Task: estimate the LDA result for CuPt-ordered In0.5Ga0.5Sb (R3m) (at 2 GPa).
Answer: lowest optical phonon at the zone centre (negative if imaginary) 32.69 cm⁻¹

Task: estimate the WC result for Y4Se3 (R-3m).
Answer: density of states within about 0.2 eV of the Fermi level 0.580 states/eV per atom

Task: estimate the rev-vdW-DF2 result for WMo3S4Te4 (Pm) (-3% biaxial strain in the (001) plane).
Answer: volume 20.8 Å³/atom

Task: estimate the WC result for Pt2Pd3Ge2Si3 (P3m1).
Answer: calculated band gap 0.00 eV

Q: What does GGA-PBEsol give for rutile NbO2 (P4_2/mnm)?
A: The density is 5.941 g/cm³, the mean distance to the nearest neighbour is 2.010 Å, the lattice constant a is 4.921 Å, the lattice constant c is 2.883 Å and the mean distance from the Nb site to its 6 nearest neighbours is 2.043 Å.
When it is measured, the density is 5.9 g/cm³ (rutile type) and a = 4.84 Å (rutile).

Q: What does GGA-PBEsol give for an ultrathin sheet of GaS (-1.5% biaxial strain in its plane)?
A: The electron affinity is 3.64 eV.

Task: estimate the HSE06@PBE result for Na3As (Fm-3m) (-1.5% uniaxial strain along [110], other dimensions held).
Answer: calculated band gap 0.89 eV

Q: What does LDA give for ordered AlSe0.5S0.5 (R3m)?
A: The calculated band gap is 1.17 eV.

Q: What does PET-OMat-S (machine-learned potential) give for AgCuAuSn (F-43m)?
A: The elastic constant C11 is 73.76 GPa, the elastic constant C12 is 89.71 GPa and the elastic constant C44 is 18.33 GPa.

Q: What does r²SCAN give for Mo2S3Se (P3m1)?
A: The calculated band gap is 0.79 eV.
Experimentally, Mo2S3Se (alloy, P63/mmc) has an optical gap of 1.79 eV (1 layer, photoluminescence).

Q: What does GGA-PBEsol give for ZnSiO3 (R32) (-3% uniaxial strain along [0001], other dimensions held)?
A: The mean distance to the nearest neighbour is 1.823 Å, the shortest distance from Si to its first shell of neighbours is 1.775 Å and the longest distance from Si to its first shell of neighbours is 1.828 Å.

Q: What does GFN1-xTB (tight binding) give for AgC6 (P6/mmm)?
A: The density of states within about 0.2 eV of the Fermi level is 0.366 states/eV per atom.

Task: estimate the PET-OMat-S (machine-learned potential) result for WTiIr2Co4 (Amm2).
Answer: shear modulus (Hill average) 132.8 GPa, Young's modulus (Hill average) 338.0 GPa, Poisson's ratio (Hill average) 0.272, longitudinal speed of sound in a polycrystal 5.524 km/s, transverse speed of sound in a polycrystal 3.090 km/s and elastic Debye temperature 438.8 K

Q: What does WC give for BaNi2As2 (C2/m) (+1.6% biaxial strain in the (001) plane)?
A: The density of states within about 0.2 eV of the Fermi level is 0.708 states/eV per atom.

Task: estimate the LDA result for ordered TiSe0.5S0.5 (Imm2) (-1.5% biaxial strain in the (100) plane).
Answer: mean Fermi velocity 2.491 10⁵ m/s, energy relative to the unstrained cell 6.749 meV/atom and mean in-plane stress, positive in tension -4.815 GPa

Task: estimate the r²SCAN result for an ultrathin sheet of ordered MoS0.5Se1.5 (+2% uniaxial strain along a shortest lattice vector) (remark: doubtful).
Answer: ionization potential 5.54 eV